Au2 Ni3 Pd1 Ta2 (C222)
functional: EAM (force field)
V/N: 14.8 Å3/atom

Ag1 Al1 Se2 (P-4m2), -3% biaxial strain in the (001) plane
functional: PET-MAD-S 1.6 (machine-learned potential)
V/N: 23.8 Å3/atom
experiment: unstrained Ag1 Al1 Se2 (I-42d): volume = 23.83 Å³/atom (diffraction)

Ba2 In4 Ir1 Pd1 (Amm2)
functional: DFT (PBEsol)
V/N: 25.6 Å3/atom

Al1 Fe1 Mn1 (I4mm)
functional: SevenNet-l3i5 (machine-learned potential)
remark: doubtful: it relaxed to a cell whose proportions differ from the given one's by over 8%
V/N: 12.1 Å3/atom

ScTi5N6 (C2/m), at 2 GPa
functional: PET-MAD-S 1.6 (machine-learned potential)
V/N: 9.7 Å3/atom

Mg2BeCd2HgTe6 (Pm)
functional: SCAN
V/N: 32.0 Å3/atom

epsilon-Ti2N (P42/mnm), -3% uniaxial strain along [001]
functional: OFR2
V/N: 12.0 Å3/atom
experiment: unstrained Ti2N (P42/mnm): volume = 12.37 Å³/atom (diffraction)

Hg2 Pb2 S1 Se3 (Cm)
functional: DFT (r2SCAN)
remark: doubtful: it relaxed to a cell whose proportions differ from the given one's by over 8%
V/N: 27.5 Å3/atom

Hf1 S3 Sn1 Te1 (P3m1)
functional: rev-vdW-DF2
V/N: 24.9 Å3/atom

AuSnSb (P3m1)
functional: r2SCAN-L
V/N: 25.3 Å3/atom

GeNS3 (R-3)
functional: r2SCAN+rVV10
V/N: 17.5 Å3/atom

defect chalcopyrite HgGa2Se4 (I-4), +3% uniaxial strain along [001]
functional: PET-OMat-S (machine-learned potential)
V/N: 27.4 Å3/atom

Hf4SnS4Se6 (P3m1), +1% uniaxial strain along [1-100]
functional: rev-vdW-DF2
V/N: 24.2 Å3/atom

Ga2 Y1 Zn4 (Cmmm), at 5 GPa
functional: r2SCAN+SOC
V/N: 16.0 Å3/atom

Co1 Se5 Ta1 (Cmcm)
functional: rVV10
V/N: 21.7 Å3/atom

Cs1 O4 Rb2 Rh1 (I-4m2)
functional: hybrid DFT (HSE06)
V/N: 21.2 Å3/atom

Mn1 N3 Sr3 (P63/m), -1% biaxial strain in the (0001) plane
functional: PET-OMat-S (machine-learned potential)
V/N: 19.3 Å3/atom

Ge3 O8 Pb1 (C2/m), -0.8% uniaxial strain along [010]
functional: DFT (PBEsol)
V/N: 10.5 Å3/atom

In1 Pu1 Rh1 (P-62m)
functional: DFT (PBEsol)
remark: not the ground state
V/N: 20.6 Å3/atom

Ru1 Ta1 (P4/mmm)
functional: DFT (r2SCAN)
V/N: 15.8 Å3/atom
experiment: volume = 15.37 Å³/atom (diffraction)

GaAlN2 (P3m1), P3m1 order with 25% unlike pairs
functional: DFT (PBEsol)
V/N: 10.9 Å3/atom

Mg4S2SeTe (P3m1)
functional: DFT (PBEsol)
V/N: 25.8 Å3/atom

Al1 In4 P2 Sb3 (C2)
functional: PET-OMAD-S (machine-learned potential)
V/N: 29.2 Å3/atom

Ge3 Pb1 Te4 (Pm)
functional: DFT (PBEsol)
V/N: 28.3 Å3/atom

Ag2 Rb2 Se4 Sn1 (C222)
functional: DFT (r2SCAN)
V/N: 31.7 Å3/atom

As1 Bi1 In2 Zr12 (Fm-3)
functional: DFT (PBEsol)
V/N: 21.4 Å3/atom

ordered AlSb0.5As0.5 (R-3m)
functional: DFT (r2SCAN)
V/N: 27.0 Å3/atom

Al2 S3 (I41md)
functional: DFT (PBEsol)
V/N: 23.6 Å3/atom

Hf3Zr6Ti3Fe2Se4 (P31m), at 6 GPa
functional: DFT (PBEsol)
V/N: 17.1 Å3/atom

Ba2CuSi2O7 (P-421m)
functional: r2SCAN+rVV10
V/N: 15.1 Å3/atom
experiment: volume = 15.19 Å³/atom (diffraction)

C1 Si7 Sn4 (Pm)
functional: DFT (PBEsol)
V/N: 22.1 Å3/atom

TiCoPtAl (I-4m2)
functional: EAM (force field)
remark: doubtful: it relaxed to a cell whose proportions differ from the given one's by over 8%
V/N: 14.7 Å3/atom